Calculated properties

- face-centered cubic lead: OFR2 lattice parameter along the a axis 4.932 angstrom; vs lab value: a = 4.951 Å (fcc, 298 K)
- trirutile zinc antimonate: RPBE lattice parameter along the a axis 4.806 angstrom, unit cell dimension c 9.465 angstrom; vs lab value: a = 4.67, c = 9.26 Å (trirutile)
- In2BP3O12 (P63/m): revPBE lattice parameter along the a axis 8.396 angstrom, unit cell dimension c 7.979 angstrom; vs lab value: a = 8.17, c = 7.737 Å (293 K, diffraction)
- Sn2P2S6 (tin thiohypodiphosphate) (Pc, no. 7): r2SCAN+D4 lattice parameter along the a axis 6.571 angstrom, b lattice parameter 7.503 angstrom, unit cell dimension c 11.647 angstrom, unit-cell angle β 123.90 degrees; vs lab value: a = 6.523 Å (293 K, X-ray powder diffraction, on the paper's own axes)